Computed values

Ta3Co4Cu in Pmmm by GGA-PBEsol → volume per atom 12.9 Å³/atom
α-NbPd3 by r²SCAN → volume per atom 15.3 Å³/atom; vs observed: volume = 15.01 Å³/atom (diffraction)
MgVF6 in C2/m, #12, -2% biaxial strain parallel to (100) by HSE → volume per atom 13.5 Å³/atom
Mg4ScAlO7 in P6_3/mmc, #194 by rigid-ion Morse (force field) → volume per atom 11.4 Å³/atom
ScPb2TaO6 in I4/m, #87, at 6 GPa by r²SCAN → volume per atom 13.0 Å³/atom
TiBiO3 in Pm-3m by GGA-PBEsol → volume per atom 12.0 Å³/atom
Sc2SnTeSe4 in P1, #1 by r²SCAN → volume per atom 32.2 Å³/atom
chalcopyrite silver indium sulfide in I-42d, #122, [110] axis strained uniaxially by -1% by r²SCAN → volume per atom 24.5 Å³/atom; vs observed: unstrained AgInS2 (I-42d): volume = 24.16 Å³/atom (diffraction)
ZnIn2GeN4 in I-42m by LDA → volume per atom 12.9 Å³/atom
KO4Cl in P4_2/nmc, #137 by GGA-PBEsol → volume per atom 16.0 Å³/atom; vs observed: KO4Cl (Pnma): volume = 14.80 Å³/atom (120 K, diffraction)
V5ZnC2 in Immm by PET-OMat-S (machine-learned potential) → volume per atom 11.5 Å³/atom
GeSi5 in P2/c by GFN1-xTB (tight binding) → volume per atom 22.4 Å³/atom